Calculated properties

As measured, unstrained WO3 (P21/c) has a band gap of 2.8 eV (approximate). α-WO3 (P4/nmm, No. 129) (-0.8% isotropic strain within the (001) plane) was studied in HSE06@PBE, where its theoretical band gap equals 2.24 eV.
When SnSSe (alloy, P-3m1) is measured, the band gap is 1.59 eV (nanostructure, diffuse reflectance). Within HSE06, Janus SnSSe (P3m1, No. 156) (biaxially strained by +1% in the (0001) plane, cell otherwise fixed) is found to have a theoretical band gap of 1.35 eV.
Experimentally, AlP (F-43m) at ambient pressure has a band gap of 2.45 eV (300 K, indirect). Within PBEsol, wurtzite AlP (at a pressure of 1.5 GPa) is found to have a theoretical band gap of 1.81 eV.
AlGa2BN4 (P3m1, No. 156) (at a pressure of 6 GPa) was studied in PBEsol, where its theoretical band gap equals 3.18 eV.
ordered Sc0.75Al0.25N (P-43m, No. 215) (uniaxial strain ε = -0.75% along [110]) was studied in GW (G₀W₀@PBE), where its theoretical band gap equals 3.49 eV.
ordered Ba0.5Ca0.5MnO3 (P4/mmm, No. 123) (+0.5% isotropic strain within the (001) plane) was studied in PBE (remark: not the ground state), where its theoretical band gap equals 0.00 eV.
ZrErC4 (Pmmm, No. 47) was studied in PBEsol, where its theoretical band gap equals 0.00 eV.
InKLi2F6 (Fm-3m, No. 225) was studied in PBE0@PBE, where its theoretical band gap equals 7.13 eV.